| Formula | Symmetry | System | Functional | Result | measured |
|---|---|---|---|---|---|
| Na2Ca2NCl3 | R-3m, no. 166 | - | r²SCAN | total magnetic moment per atom 0.00 μB/atom | - |
| Lu3Ir2Si3 | Cmcm, no. 63 | - | r2SCAN+rVV10 | volume 17.7 A^3/atom | - |
| Sb3AsO6 | R-3m, no. 166 | - | HSE | calculated lowest direct bandgap 4.25 eV | - |
| Ta3B2 | P4/mbm, no. 127 | - | PBEsol, at 300 K with vibrations | vibrationally corrected PBEsol equilibrium volume at 300 K 12.47 A^3/atom | - |
| SrBr2·H2O | Pnma, no. 62 | - | r2SCAN+rVV10 | total magnetic moment per atom 0.00 μB/atom | - |
| LiIrS2 | P-3m1, no. 164 | temperature: 300, bands: hse06, carriers: holes, doping: 19 | r2SCAN's bands fitted to HSE06's (with spin-orbit coupling) | band-gap energy of the bands employed, from HSE06 with spin-orbit coupling (SOC) 2.20 eV | - |
| 1T-tin diselenide | P-3m1, no. 164 | - | r2SCAN+rVV10 with independent particles and r2SCAN+rVV10's gap | electronic contribution to the relative permittivity at the independent-particle level 10.22; polarization anisotropy of the absorption onset 0.04 eV | electronic permittivity 10.7 (in the basal plane, infrared reflectivity) |
| bromine monofluoride | Pnma, no. 62 | - | r2SCAN+rVV10 | total magnetic moment per atom 0.00 μB/atom | - |
| KHgF3 | Pm-3m, no. 221 | - | r²SCAN | density 5.34 g cm⁻³; energy relative to the most stable decomposition products 52 meV/atom; cohesive energy 2.91 eV/atom | - |
| lithium tetrafluoroborate | Cc, no. 9 | - | r2SCAN+rVV10 | volume 13.7 A^3/atom | LiBF4 (P3121): volume 12.67 Å³/atom (200 K, diffraction) |
| thorium germanate | P-43m, no. 215 | - | r2SCAN, of the electrons alone, at long wavelengths | n 1.913; birefringence 0.000 | ThGeO4 (I41/amd): refractive index 1.954 (at 589 nm, along c, polarizing microscope) |
| bismuth tantalate | P-1, no. 2 | - | r²SCAN | volume 13.6 A^3/atom | BiTaO4 (Pnna): volume 13.72 Å³/atom (diffraction) |